Relaxed structures from a DFT study of interstitial P in PbS (Fm-3m)

They can include metastable forms and reference structures, such as a clean host or a free molecule. Learned potentials proposed many of the starting structures, and made any amorphous part.

A periodic cell (PPb27S27, charge +2, net moment 1 μB), relaxed in DD-RSH-CAM with forces of up to 0.10 eV/Å left:
55
Lattice="8.9129 0 -8.9129 0 8.9129 -8.9129 8.9129 8.9129 0" pbc="T T T"
Pb 14.895 14.911 -17.801
S 11.655 11.602 -15.08
S 8.792 8.847 -14.873
Pb 8.889 11.772 -14.931
S 14.821 14.853 -14.38
P 13.569 13.621 -13.171
S 11.865 8.893 -11.99
S 9.189 5.914 -11.95
Pb 9.01 8.946 -11.888
S 5.914 9.256 -11.91
Pb 11.693 11.67 -11.883
S 8.913 11.862 -11.92
S 14.886 12.589 -11.858
S 12.366 14.854 -11.917
Pb 14.959 8.952 -11.78
Pb 8.944 14.908 -11.845
Pb 6.467 6.43 -11.363
S 11.842 11.809 -9.063
S 8.85 2.941 -8.974
S 11.877 5.888 -9.008
S 2.951 8.851 -9.031
Pb 8.95 5.901 -8.875
S 8.877 8.898 -8.949
Pb 11.88 8.868 -8.918
S 14.828 8.938 -8.904
Pb 2.894 11.771 -8.935
S 5.904 11.866 -8.914
Pb 8.928 11.852 -8.899
S 8.891 14.827 -8.933
Pb 11.869 14.776 -8.906
Pb 8.919 17.784 -8.907
Pb 5.912 2.982 -8.803
Pb 5.939 8.946 -8.818
S 5.874 5.918 -8.645
Pb 11.59 5.891 -6.237
Pb 5.946 11.672 -6.133
S 5.789 2.933 -5.96
S 2.888 5.758 -6.027
S 11.785 8.724 -6.039
Pb 2.881 8.831 -6.033
S 5.831 8.893 -5.962
S 8.762 11.806 -5.983
Pb 11.83 11.803 -5.997
Pb 8.923 14.775 -5.958
Pb 5.907 0.051 -5.868
Pb 5.877 5.926 -5.873
S 8.818 5.885 -5.947
Pb 8.909 8.867 -5.948
S 2.955 2.929 -3.122
Pb 3.042 0.047 -3.006
Pb 0.111 2.977 -3.001
Pb 5.959 3.048 -2.954
Pb 3.045 5.921 -3.039
S 8.924 8.935 -2.997
S 6.154 6.208 -2.767

A periodic cell (PPb27S27, net moment 1 μB), relaxed in DD-RSH-CAM:
55
Lattice="8.9129 0 -8.9129 0 8.9129 -8.9129 8.9129 8.9129 0" pbc="T T T"
P 12.469 11.237 -15.478
S 8.963 8.903 -14.823
S 14.807 14.868 -14.838
Pb 11.756 8.704 -14.741
S 11.38 12.488 -14.297
S 8.92 5.955 -11.859
S 5.939 8.902 -11.874
Pb 8.865 8.902 -11.863
S 11.879 8.902 -11.919
Pb 5.956 11.877 -11.865
S 14.798 11.879 -11.892
Pb 14.796 14.85 -11.887
Pb 11.865 17.795 -11.864
S 8.846 11.901 -11.827
S 11.877 14.87 -11.788
Pb 11.895 11.854 -11.636
S 3.011 8.883 -9.026
S 6.025 11.866 -8.955
Pb 11.861 14.89 -8.955
S 8.964 2.98 -8.876
S 5.978 5.943 -8.913
Pb 8.869 5.943 -8.923
S 11.909 5.94 -8.855
Pb 5.92 8.925 -8.911
S 8.939 8.908 -8.896
Pb 11.881 8.926 -8.923
S 14.885 8.9 -8.913
Pb 8.867 11.877 -8.935
Pb 14.843 11.88 -8.905
S 8.933 14.872 -8.879
S 11.955 11.884 -8.83
Pb 5.941 0.014 -5.954
S 5.89 2.985 -5.957
Pb 8.704 2.957 -5.968
Pb 5.957 5.968 -5.964
Pb 11.92 6.221 -6.044
Pb 8.882 8.889 -5.951
S 11.988 9.037 -6.021
Pb 8.87 14.827 -5.961
Pb 2.968 3.002 -5.942
S 2.941 5.888 -5.876
S 8.858 5.97 -5.907
S 6.07 8.885 -5.947
Pb 6.125 11.896 -5.889
S 9.032 11.86 -5.907
S 2.917 2.937 -3.095
Pb 2.934 5.913 -2.982
S 5.945 5.949 -2.953
Pb 8.888 5.917 -2.998
Pb 5.948 8.902 -2.993
Pb 8.901 11.87 -2.992
S 8.892 8.917 -2.928
Pb 2.897 2.988 -0.223
Pb 5.935 5.934 -0.032
Pb 8.914 8.908 -0.025

A periodic cell (PPb27S27, charge +1), relaxed in DD-RSH-CAM:
55
Lattice="8.9129 0 -8.9129 0 8.9129 -8.9129 8.9129 8.9129 0" pbc="T T T"
P 12.639 11.245 -15.6
S 8.963 8.912 -14.879
S 14.839 14.777 -14.866
S 11.457 12.381 -14.427
S 8.936 5.929 -11.911
Pb 5.959 5.966 -11.86
S 5.96 8.891 -11.896
Pb 8.905 8.9 -11.877
S 11.902 8.918 -11.94
S 8.917 11.879 -11.891
S 14.86 11.867 -11.919
Pb 8.941 14.838 -11.914
S 11.898 14.867 -11.872
Pb 11.902 17.781 -11.864
Pb 6.006 11.877 -11.85
Pb 11.932 11.862 -11.675
S 2.963 8.813 -8.992
S 6 11.861 -8.987
Pb 8.877 11.871 -8.978
Pb 11.892 14.877 -8.971
Pb 8.921 17.787 -8.956
S 8.938 2.953 -8.923
S 5.956 5.926 -8.936
S 11.888 5.858 -8.905
Pb 8.891 5.959 -8.928
Pb 5.942 8.921 -8.911
S 8.913 8.89 -8.937
Pb 11.899 8.912 -8.931
S 14.845 8.89 -8.916
S 11.924 11.809 -8.856
Pb 14.856 11.872 -8.915
Pb 5.967 14.827 -8.941
S 8.921 14.84 -8.934
Pb 5.96 0.003 -5.96
S 5.884 2.9 -5.997
Pb 8.702 2.943 -5.993
Pb 2.999 2.982 -5.971
S 8.895 5.947 -5.96
Pb 6 5.969 -5.952
Pb 11.956 6.191 -6.011
Pb 8.892 8.866 -5.961
S 11.936 9.014 -5.998
S 9.012 11.875 -5.965
Pb 8.923 14.865 -5.965
S 2.955 5.899 -5.933
Pb 2.91 8.691 -5.886
S 6.018 8.818 -5.946
Pb 6.246 11.947 -5.821
S 2.989 2.971 -3.077
S 5.956 5.93 -2.987
Pb 2.993 5.955 -2.979
Pb 5.981 8.879 -2.981
S 8.928 8.903 -2.991
Pb 8.935 11.875 -2.991
Pb 2.86 3.024 -0.299

A periodic cell (PPb27S27, charge -1), relaxed in HSE06 with forces of up to 0.11 eV/Å left:
55
Lattice="8.9129 0 -8.9129 0 8.9129 -8.9129 8.9129 8.9129 0" pbc="T T T"
P 12.451 11.4 -15.44
S 14.914 14.882 -14.864
S 8.96 8.889 -14.847
S 11.186 12.387 -14.141
S 14.798 11.845 -11.963
Pb 8.949 14.805 -11.967
S 8.955 5.919 -11.881
S 5.982 8.864 -11.928
Pb 8.916 8.884 -11.936
S 11.927 8.87 -11.886
Pb 5.963 11.851 -11.897
Pb 14.833 14.84 -11.918
Pb 11.891 17.769 -11.93
S 8.822 11.849 -11.789
S 11.933 14.885 -11.81
Pb 11.956 11.803 -11.615
S 11.952 5.975 -8.988
S 3.079 8.825 -8.989
S 14.949 8.845 -8.963
Pb 5.948 8.902 -8.959
Pb 11.908 8.893 -8.955
S 6.078 11.819 -9.018
Pb 11.898 14.862 -8.951
Pb 8.95 17.798 -8.968
S 6.031 5.9 -8.95
Pb 8.918 5.926 -8.945
S 9.004 8.882 -8.913
Pb 8.9 11.853 -8.947
Pb 14.863 11.872 -8.921
S 8.973 14.867 -8.913
S 9.037 2.967 -8.846
S 12.023 11.861 -8.81
Pb 12.011 6.021 -6.111
S 5.84 2.947 -6.029
Pb 8.652 2.891 -6.019
Pb 5.966 5.94 -5.989
S 8.873 5.987 -5.951
Pb 2.966 8.807 -5.984
S 6.053 8.832 -5.994
S 11.959 8.809 -5.959
Pb 8.923 8.867 -5.997
Pb 14.854 8.896 -5.998
Pb 11.88 11.841 -5.952
Pb 8.979 14.813 -5.975
S 2.983 5.8 -5.943
Pb 6.121 11.925 -5.936
S 9.053 11.86 -5.894
S 2.921 2.928 -3.123
Pb 2.957 5.892 -3.064
S 5.995 5.92 -2.99
Pb 5.958 8.882 -3.043
Pb 8.975 11.846 -3.048
S 8.933 8.861 -2.95
Pb 2.965 3.013 -0.199
Pb 5.992 5.939 -0.086

A periodic cell (PPb27S27, charge -1), relaxed in DD-RSH-CAM with forces of up to 0.14 eV/Å left:
55
Lattice="8.9129 0 -8.9129 0 8.9129 -8.9129 8.9129 8.9129 0" pbc="T T T"
P 12.46 11.374 -15.461
S 14.907 14.878 -14.87
S 8.953 8.865 -14.842
S 11.241 12.416 -14.166
S 14.812 11.838 -11.972
Pb 8.945 14.801 -11.95
S 8.938 5.915 -11.877
S 5.979 8.847 -11.925
S 11.915 8.85 -11.885
Pb 8.914 8.885 -11.914
Pb 5.963 11.844 -11.897
Pb 14.827 14.825 -11.923
Pb 11.892 17.772 -11.925
S 8.839 11.846 -11.816
S 11.917 14.864 -11.804
Pb 11.952 11.802 -11.618
S 6.022 5.906 -8.962
S 11.941 5.986 -8.98
S 3.075 8.84 -8.996
S 14.946 8.839 -8.968
Pb 5.952 8.908 -8.958
Pb 11.911 8.907 -8.951
S 6.07 11.808 -9.012
Pb 8.907 11.861 -8.953
Pb 11.901 14.868 -8.952
Pb 8.958 17.805 -8.959
S 9.014 2.959 -8.86
Pb 8.911 5.929 -8.935
S 8.99 8.878 -8.906
Pb 14.882 11.878 -8.943
S 8.965 14.866 -8.915
S 12.01 11.865 -8.816
Pb 12.011 6.065 -6.121
S 5.878 2.947 -6.03
Pb 8.682 2.905 -6.011
Pb 5.974 5.947 -5.999
Pb 2.953 8.79 -5.951
S 6.05 8.836 -6.007
Pb 8.924 8.866 -5.984
S 11.956 8.869 -5.966
Pb 14.864 8.904 -5.996
Pb 8.964 14.811 -5.971
S 2.979 5.822 -5.926
S 8.873 5.962 -5.94
S 9.055 11.835 -5.902
Pb 6.122 11.926 -5.942
Pb 11.895 11.862 -5.949
S 2.937 2.909 -3.112
Pb 2.959 5.894 -3.05
S 5.991 5.915 -2.997
Pb 5.958 8.879 -3.05
Pb 8.96 11.839 -3.035
S 8.918 8.849 -2.94
Pb 2.953 3.03 -0.2
Pb 5.993 5.921 -0.089

A periodic cell (PPb27S27, charge +3), relaxed in HSE06:
55
Lattice="8.9129 0 -8.9129 0 8.9129 -8.9129 8.9129 8.9129 0" pbc="T T T"
Pb 12.087 12.026 -17.719
P 17.233 17.284 -17.236
S 8.735 8.744 -15.24
S 11.879 11.882 -14.894
Pb 14.806 11.878 -14.796
Pb 11.887 14.806 -14.795
S 14.838 14.841 -14.845
Pb 14.705 17.798 -14.705
Pb 17.731 12.029 -12.08
Pb 12.033 17.759 -12.031
S 8.876 5.887 -11.862
Pb 11.872 11.884 -11.867
S 14.881 11.872 -11.886
Pb 14.796 14.801 -11.882
S 11.863 14.885 -11.874
S 5.889 8.877 -11.844
S 11.813 8.94 -11.822
Pb 9.005 8.988 -11.845
S 8.932 11.816 -11.827
S 9.085 9.12 -9.08
Pb 11.848 8.982 -9.005
Pb 9 11.866 -8.999
Pb 5.932 3.035 -8.874
Pb 3.051 5.918 -8.884
S 5.873 5.861 -8.897
S 11.853 5.884 -8.886
Pb 8.92 5.976 -8.922
Pb 5.947 8.884 -8.912
S 5.912 11.821 -8.898
S 11.818 11.814 -8.95
Pb 5.812 14.704 -8.891
S 3.211 8.708 -8.776
S 8.779 15.329 -8.782
S 8.701 3.279 -8.726
S 15.237 8.745 -8.74
Pb 3.003 2.994 -5.887
S 5.921 2.957 -5.923
Pb 8.884 3.045 -5.94
S 2.946 5.929 -5.92
Pb 5.9 5.882 -5.897
S 8.894 5.869 -5.88
Pb 3.054 8.876 -5.946
S 5.871 8.899 -5.872
Pb 8.917 8.894 -5.941
S 11.84 8.887 -5.896
S 8.89 11.826 -5.914
Pb 8.894 14.709 -5.816
S 8.769 8.724 -3.199
Pb 8.889 5.923 -3.054
Pb 5.944 8.877 -3.05
S 3.013 3.02 -3.03
Pb 5.897 2.99 -2.995
Pb 2.996 5.905 -2.993
S 5.913 5.921 -2.953
Pb 0.94 1.021 -0.926

A periodic cell (PPb27S27, charge +2, atomic moments summing to 0.4 μB), relaxed in HSE06:
55
Lattice="8.9129 0 -8.9129 0 8.9129 -8.9129 8.9129 8.9129 0" pbc="T T T"
Pb 14.885 14.907 -17.785
S 11.643 11.601 -15.091
S 8.787 8.848 -14.87
Pb 8.886 11.77 -14.934
S 14.818 14.861 -14.364
P 13.585 13.631 -13.156
S 9.198 5.906 -11.956
S 11.858 8.896 -11.983
Pb 9.01 8.939 -11.887
S 5.899 9.252 -11.924
Pb 11.691 11.668 -11.875
S 8.914 11.857 -11.921
S 14.884 12.577 -11.859
Pb 8.96 14.906 -11.855
S 12.383 14.863 -11.92
Pb 14.96 8.954 -11.78
Pb 6.482 6.422 -11.349
S 11.839 11.813 -9.053
S 8.847 2.949 -8.977
S 11.874 5.889 -9.012
S 2.954 8.852 -9.035
Pb 8.949 5.902 -8.88
S 8.879 8.897 -8.946
Pb 11.88 8.867 -8.914
S 14.829 8.929 -8.921
Pb 2.893 11.77 -8.938
Pb 8.925 11.846 -8.902
S 5.904 11.86 -8.913
S 8.887 14.829 -8.936
Pb 11.869 14.778 -8.903
Pb 8.922 17.791 -8.904
Pb 5.912 2.974 -8.799
Pb 5.94 8.943 -8.815
S 5.869 5.911 -8.634
Pb 11.585 5.901 -6.242
Pb 5.954 11.669 -6.136
S 5.795 2.929 -5.971
S 2.875 5.756 -6.039
S 8.814 5.886 -5.952
S 11.785 8.729 -6.039
Pb 2.884 8.834 -6.029
S 5.839 8.896 -5.97
S 8.771 11.81 -5.985
Pb 11.839 11.806 -5.988
Pb 8.925 14.778 -5.956
Pb 5.907 0.059 -5.878
Pb 5.872 5.927 -5.874
Pb 8.914 8.868 -5.947
S 2.944 2.926 -3.116
Pb 3.031 0.056 -3.006
Pb 0.115 2.972 -3.001
Pb 5.955 3.05 -2.957
Pb 3.04 5.921 -3.043
S 8.908 8.927 -2.997
S 6.165 6.21 -2.753

A periodic cell (PPb27S27, charge +1), relaxed in HSE06:
55
Lattice="8.9129 0 -8.9129 0 8.9129 -8.9129 8.9129 8.9129 0" pbc="T T T"
P 12.463 11.143 -15.49
Pb 17.742 14.81 -14.879
S 9.004 8.904 -14.829
S 14.783 14.862 -14.833
Pb 11.704 8.679 -14.685
S 11.481 12.487 -14.359
S 11.879 8.924 -11.969
Pb 11.849 5.906 -11.862
S 8.931 5.952 -11.873
S 5.939 8.916 -11.865
Pb 5.968 11.876 -11.855
S 14.808 11.88 -11.874
Pb 17.798 11.875 -11.897
Pb 14.806 14.842 -11.875
Pb 8.847 8.893 -11.847
S 8.857 11.9 -11.839
S 11.885 14.869 -11.803
Pb 11.871 17.786 -11.843
Pb 11.901 11.873 -11.628
S 2.992 8.891 -9.047
Pb 11.852 14.887 -8.985
S 8.953 2.976 -8.894
S 5.966 5.942 -8.897
Pb 8.852 5.938 -8.938
Pb 5.92 8.914 -8.911
S 8.934 8.916 -8.905
Pb 11.871 8.928 -8.932
S 14.868 8.914 -8.893
S 6.001 11.875 -8.918
Pb 8.844 11.871 -8.945
Pb 14.822 11.867 -8.893
S 8.929 14.861 -8.883
S 11.902 5.914 -8.824
S 11.942 11.883 -8.829
S 12.02 9.104 -6.065
Pb 8.716 2.98 -5.967
Pb 5.992 5.962 -5.956
Pb 11.928 6.266 -6.048
Pb 8.87 8.882 -5.954
Pb 5.955 0.019 -5.947
Pb 2.956 3.032 -5.935
S 5.904 2.994 -5.933
S 2.945 5.989 -5.879
S 8.873 5.961 -5.921
S 6.095 8.894 -5.928
Pb 6.143 11.849 -5.887
S 9.038 11.861 -5.912
S 2.917 2.952 -3.092
Pb 8.878 5.91 -2.99
Pb 5.977 8.892 -2.974
S 5.944 5.944 -2.943
S 8.899 8.93 -2.938
Pb 2.867 2.946 -0.251
Pb 5.931 5.924 -0.025
Pb 8.893 8.895 -0.049

A periodic cell (PPb27S27, atomic moments summing to 0.6 μB), relaxed in HSE06:
55
Lattice="8.9129 0 -8.9129 0 8.9129 -8.9129 8.9129 8.9129 0" pbc="T T T"
P 12.465 11.241 -15.472
S 8.965 8.903 -14.824
S 14.808 14.867 -14.838
Pb 11.753 8.707 -14.74
S 11.377 12.483 -14.297
S 8.92 5.954 -11.858
S 5.941 8.902 -11.874
Pb 8.864 8.9 -11.863
S 11.879 8.903 -11.922
Pb 5.955 11.877 -11.865
S 14.797 11.878 -11.894
Pb 14.796 14.849 -11.888
Pb 11.866 17.798 -11.861
S 8.843 11.899 -11.824
S 11.879 14.874 -11.786
Pb 11.895 11.854 -11.635
S 3.009 8.879 -9.028
S 6.028 11.868 -8.958
Pb 11.861 14.89 -8.957
S 8.965 2.979 -8.874
S 5.978 5.942 -8.912
Pb 8.869 5.942 -8.922
S 11.91 5.94 -8.853
Pb 5.918 8.927 -8.91
S 8.938 8.908 -8.898
Pb 11.881 8.927 -8.92
S 14.885 8.901 -8.913
Pb 8.866 11.877 -8.933
Pb 14.841 11.88 -8.905
S 8.932 14.871 -8.879
S 11.958 11.882 -8.834
S 5.894 2.984 -5.961
Pb 8.702 2.959 -5.966
Pb 5.959 5.967 -5.964
Pb 11.922 6.221 -6.044
Pb 8.879 8.892 -5.952
Pb 14.851 8.927 -5.956
S 11.989 9.03 -6.024
Pb 8.871 14.825 -5.96
Pb 2.968 3.002 -5.943
S 2.94 5.898 -5.875
S 8.857 5.973 -5.908
S 6.072 8.881 -5.945
Pb 6.121 11.888 -5.893
S 9.037 11.865 -5.902
S 2.914 2.943 -3.098
Pb 2.932 5.912 -2.984
S 5.946 5.948 -2.952
Pb 8.889 5.915 -3
Pb 5.948 8.902 -2.994
Pb 8.904 11.871 -2.995
S 8.894 8.918 -2.93
Pb 2.897 2.982 -0.218
Pb 5.935 5.936 -0.031
Pb 8.914 8.908 -0.025

A periodic cell (PPb27S27, charge -1), relaxed in HSE06:
55
Lattice="8.9129 0 -8.9129 0 8.9129 -8.9129 8.9129 8.9129 0" pbc="T T T"
S 11.931 11.788 -14.97
S 14.969 14.79 -14.96
Pb 6.038 8.899 -14.886
S 8.925 8.902 -14.923
Pb 9.023 11.864 -14.866
P 12.461 14.363 -12.461
S 14.935 11.785 -11.979
S 9.047 5.905 -11.929
S 11.87 8.774 -11.942
S 5.987 8.92 -11.944
Pb 9.005 8.871 -11.885
S 8.926 11.844 -11.947
Pb 11.942 11.773 -11.851
Pb 5.987 11.854 -11.894
Pb 6.126 5.979 -11.843
S 11.201 15.313 -11.151
S 8.883 2.92 -8.953
S 5.841 5.91 -8.99
Pb 8.974 5.917 -8.962
S 11.772 5.958 -9.041
Pb 0.084 8.869 -8.954
S 8.895 8.895 -8.973
Pb 11.911 8.877 -8.96
S 14.84 8.9 -8.969
S 5.939 11.831 -8.992
Pb 6.001 2.938 -8.928
Pb 5.968 8.905 -8.914
S 2.964 8.986 -8.909
Pb 3.027 11.837 -8.913
Pb 8.962 11.875 -8.917
S 11.871 11.883 -8.945
Pb 5.993 14.832 -8.895
S 8.775 14.829 -8.895
Pb 3.05 5.861 -8.608
Pb 11.918 5.989 -6.14
S 5.981 2.91 -6.027
S 9.002 5.919 -5.969
S 5.97 8.881 -6.022
S 11.883 8.927 -6.037
S 8.941 11.847 -6.003
Pb 3.053 2.949 -5.919
Pb 0.024 5.917 -5.941
Pb 5.982 5.932 -5.937
Pb 3.04 8.911 -5.948
Pb 8.97 8.904 -5.935
Pb 6.005 11.876 -5.934
S 3.073 5.891 -5.812
Pb 3.112 0.058 -3.063
S 5.861 5.89 -3.078
S 2.996 2.852 -3.037
Pb 2.978 5.902 -2.96
Pb 8.666 5.863 -3.049
Pb 5.99 8.912 -2.98
S 8.844 8.934 -3.039
Pb 8.962 11.835 -2.978

A periodic cell (PPb27S27, charge -3), relaxed in HSE06 with forces of up to 0.13 eV/Å left:
55
Lattice="8.9129 0 -8.9129 0 8.9129 -8.9129 8.9129 8.9129 0" pbc="T T T"
S 11.665 11.729 -15.112
S 15.091 15.068 -15.147
S 8.956 8.87 -14.869
Pb 14.927 12.035 -14.914
Pb 11.896 8.962 -14.849
P 13.378 13.435 -13.291
S 8.978 5.854 -11.908
S 5.881 8.927 -11.938
Pb 8.933 8.921 -11.9
Pb 14.859 8.95 -11.885
S 8.786 11.793 -11.9
Pb 6.08 5.988 -11.759
S 11.828 9.001 -11.844
Pb 11.758 12.023 -11.751
S 15.129 11.687 -11.65
S 11.578 15.1 -11.627
S 11.873 5.874 -8.978
S 14.853 8.867 -8.965
S 5.933 11.809 -9.029
Pb 5.964 2.937 -8.885
S 8.912 2.895 -8.91
S 5.911 5.868 -8.879
Pb 8.937 5.9 -8.902
Pb 2.953 5.96 -8.852
S 2.961 8.871 -8.871
Pb 5.927 8.929 -8.889
S 8.908 8.862 -8.918
Pb 11.904 8.918 -8.919
Pb 8.907 11.859 -8.902
S 8.898 14.785 -8.916
Pb 8.917 17.802 -8.909
S 11.888 11.805 -8.793
Pb 8.89 2.943 -5.958
S 5.95 3.005 -5.954
Pb 0.06 5.952 -5.962
Pb 11.83 5.96 -6.005
S 5.983 8.969 -5.994
Pb 5.934 0.034 -5.938
Pb 3.005 2.997 -5.91
S 8.87 5.875 -5.946
S 2.988 5.954 -5.932
Pb 5.935 5.954 -5.927
Pb 8.905 8.92 -5.922
S 11.921 8.951 -5.905
S 9.024 11.809 -5.947
Pb 2.979 0.039 -2.977
Pb 0.05 2.931 -2.957
S 2.984 3.023 -2.986
Pb 5.917 2.989 -2.997
S 5.897 5.925 -3.031
Pb 2.993 5.957 -2.986
S 8.854 8.857 -2.974
Pb 8.841 5.957 -2.949
Pb 5.965 5.956 -0.07
Pb 2.962 2.94 -0.041

A periodic cell (PPb27S27, charge +1, atomic moments summing to 1.3 μB), relaxed in HSE06:
55
Lattice="8.9129 0 -8.9129 0 8.9129 -8.9129 8.9129 8.9129 0" pbc="T T T"
P 12.635 11.245 -15.596
S 8.962 8.912 -14.878
S 14.84 14.778 -14.867
S 11.46 12.37 -14.43
S 8.934 5.929 -11.909
Pb 5.958 5.967 -11.86
S 5.96 8.89 -11.896
Pb 8.904 8.899 -11.876
S 11.902 8.918 -11.94
S 8.914 11.878 -11.888
S 14.86 11.868 -11.923
Pb 8.941 14.837 -11.914
S 11.898 14.868 -11.871
Pb 11.902 17.779 -11.861
Pb 6.007 11.876 -11.848
Pb 11.931 11.861 -11.67
S 2.963 8.813 -8.994
S 6.006 11.862 -8.992
Pb 8.875 11.872 -8.978
Pb 11.893 14.882 -8.974
Pb 8.922 17.786 -8.955
S 8.942 2.953 -8.923
S 5.957 5.924 -8.937
S 11.888 5.859 -8.906
Pb 8.891 5.96 -8.928
Pb 5.943 8.923 -8.909
S 8.913 8.89 -8.938
Pb 11.9 8.915 -8.93
S 14.848 8.889 -8.919
S 11.928 11.808 -8.86
Pb 14.856 11.869 -8.915
Pb 5.968 14.827 -8.941
S 8.921 14.84 -8.935
Pb 5.958 0.005 -5.963
S 5.887 2.9 -6
Pb 8.697 2.943 -5.992
Pb 2.998 2.979 -5.971
S 8.894 5.949 -5.96
Pb 0.01 5.953 -5.963
Pb 6.003 5.973 -5.953
Pb 11.956 6.192 -6.013
Pb 8.89 8.864 -5.96
S 11.938 9.008 -6.001
S 9.008 11.878 -5.96
S 2.954 5.904 -5.932
Pb 2.906 8.685 -5.884
S 6.02 8.818 -5.946
Pb 6.248 11.95 -5.821
S 2.984 2.974 -3.072
S 5.957 5.93 -2.987
Pb 2.992 5.956 -2.979
Pb 5.981 8.877 -2.982
S 8.928 8.903 -2.99
Pb 8.932 11.876 -2.989
Pb 2.86 3.026 -0.302

A periodic cell (PPb27S27, charge +3), relaxed in DD-RSH-CAM with forces of up to 0.20 eV/Å left:
55
Lattice="8.9129 0 -8.9129 0 8.9129 -8.9129 8.9129 8.9129 0" pbc="T T T"
Pb 14.725 14.707 -17.8
Pb 12.094 12.024 -17.721
P 17.222 17.271 -17.225
S 8.73 8.736 -15.239
S 11.882 11.881 -14.891
Pb 14.807 11.877 -14.801
Pb 11.887 14.806 -14.798
S 14.835 14.837 -14.842
Pb 17.803 14.715 -14.733
Pb 14.708 17.794 -14.708
Pb 17.738 12.029 -12.081
Pb 12.033 17.762 -12.032
S 8.874 5.895 -11.866
Pb 11.872 11.883 -11.865
S 14.878 11.872 -11.889
Pb 14.797 14.802 -11.88
S 11.864 14.879 -11.875
S 5.895 8.874 -11.847
S 11.812 8.932 -11.822
Pb 9.005 8.988 -11.844
S 8.927 11.823 -11.834
S 9.082 9.124 -9.075
Pb 11.85 8.978 -9.004
Pb 8.999 11.872 -8.998
Pb 5.927 3.031 -8.88
Pb 3.045 5.916 -8.888
S 5.877 5.865 -8.897
S 11.856 5.89 -8.885
Pb 8.922 5.985 -8.921
Pb 5.95 8.887 -8.912
S 5.924 11.821 -8.899
S 11.823 11.821 -8.945
S 3.212 8.714 -8.785
S 8.773 15.327 -8.777
S 8.699 3.289 -8.728
S 15.236 8.737 -8.735
Pb 3.005 2.991 -5.886
S 5.922 2.955 -5.923
Pb 8.889 3.041 -5.936
S 2.946 5.932 -5.92
Pb 5.897 5.878 -5.896
S 8.894 5.872 -5.883
Pb 3.05 8.879 -5.94
S 5.874 8.901 -5.875
Pb 8.918 8.895 -5.941
S 11.843 8.885 -5.902
S 8.89 11.827 -5.925
S 8.776 8.729 -3.199
S 3.001 3.005 -3.021
Pb 5.896 2.986 -2.995
Pb 2.995 5.9 -2.991
S 5.913 5.923 -2.953
Pb 8.891 5.92 -3.048
Pb 5.938 8.879 -3.046
Pb 0.939 1.028 -0.925

A periodic cell (PPb27S27, charge +2, atomic moments summing to 0.4 μB), relaxed in DD-RSH-CAM with forces of up to 0.10 eV/Å left:
55
Lattice="8.9129 0 -8.9129 0 8.9129 -8.9129 8.9129 8.9129 0" pbc="T T T"
Pb 14.894 14.91 -17.783
S 11.645 11.603 -15.088
S 8.786 8.849 -14.865
S 14.816 14.856 -14.362
P 13.588 13.63 -13.153
S 9.202 5.908 -11.952
S 11.865 8.894 -11.984
Pb 9.012 8.94 -11.895
S 5.902 9.252 -11.921
Pb 11.697 11.667 -11.881
S 8.917 11.863 -11.918
S 14.885 12.578 -11.859
S 12.384 14.858 -11.922
Pb 14.958 8.96 -11.782
Pb 8.963 14.907 -11.847
Pb 6.486 6.428 -11.346
S 11.844 11.814 -9.057
S 8.85 2.95 -8.974
S 11.878 5.89 -9.016
S 2.959 8.853 -9.036
Pb 8.953 5.903 -8.876
S 8.88 8.897 -8.945
Pb 11.879 8.866 -8.921
S 14.832 8.933 -8.915
Pb 8.922 11.843 -8.905
S 5.906 11.867 -8.91
S 8.889 14.832 -8.934
Pb 11.876 14.779 -8.907
Pb 8.919 17.797 -8.907
Pb 5.909 2.973 -8.808
Pb 5.932 8.944 -8.814
S 5.872 5.913 -8.631
Pb 11.585 5.895 -6.243
Pb 5.948 11.669 -6.13
S 5.792 2.926 -5.971
Pb 8.884 2.863 -6.023
S 2.872 5.755 -6.042
S 11.784 8.724 -6.04
Pb 2.882 8.838 -6.031
S 5.838 8.894 -5.964
S 8.767 11.811 -5.98
Pb 11.827 11.798 -6
Pb 5.897 0.048 -5.88
Pb 5.869 5.924 -5.867
S 8.81 5.887 -5.948
Pb 8.907 8.867 -5.949
Pb 8.921 14.779 -5.949
S 2.944 2.923 -3.118
Pb 3.03 0.043 -3.015
Pb 0.107 2.969 -3.004
Pb 5.953 3.051 -2.959
Pb 3.048 5.918 -3.045
S 8.913 8.931 -2.994
S 6.166 6.21 -2.754
Pb 2.89 2.863 -0.027

A periodic cell (PPb27S27, charge +1), relaxed in DD-RSH-CAM:
55
Lattice="8.9129 0 -8.9129 0 8.9129 -8.9129 8.9129 8.9129 0" pbc="T T T"
P 12.467 11.161 -15.491
Pb 17.746 14.814 -14.884
S 9.002 8.909 -14.827
S 14.78 14.859 -14.831
Pb 11.722 8.676 -14.697
S 11.479 12.494 -14.352
S 11.884 8.925 -11.959
Pb 11.852 5.909 -11.868
S 8.932 5.952 -11.877
S 5.936 8.919 -11.867
Pb 5.969 11.878 -11.857
S 14.81 11.882 -11.871
Pb 17.8 11.878 -11.901
Pb 14.807 14.846 -11.869
Pb 11.868 17.784 -11.852
Pb 8.854 8.898 -11.848
S 8.864 11.903 -11.846
S 11.886 14.861 -11.805
Pb 11.901 11.866 -11.63
S 2.997 8.899 -9.046
Pb 11.848 14.889 -8.978
S 8.952 2.978 -8.899
S 5.96 5.94 -8.896
Pb 8.848 5.939 -8.939
Pb 5.92 8.914 -8.911
S 8.931 8.919 -8.902
Pb 11.866 8.922 -8.933
S 14.866 8.917 -8.888
S 5.997 11.872 -8.917
Pb 8.846 11.873 -8.948
Pb 14.82 11.875 -8.895
S 8.928 14.863 -8.884
S 11.897 5.907 -8.827
S 11.935 11.885 -8.82
S 12.012 9.108 -6.059
Pb 8.72 2.977 -5.974
Pb 5.984 5.962 -5.952
Pb 11.926 6.257 -6.045
Pb 8.876 8.879 -5.952
Pb 5.953 0.017 -5.943
Pb 2.953 3.028 -5.934
S 5.896 2.993 -5.932
S 2.945 5.947 -5.884
S 8.878 5.955 -5.924
S 6.091 8.897 -5.929
Pb 6.144 11.858 -5.883
S 9.035 11.854 -5.922
S 2.925 2.947 -3.092
Pb 8.886 5.91 -2.994
Pb 5.976 8.892 -2.97
S 5.944 5.942 -2.942
S 8.9 8.932 -2.932
Pb 2.871 2.953 -0.252
Pb 5.925 5.922 -0.022
Pb 8.896 8.9 -0.037
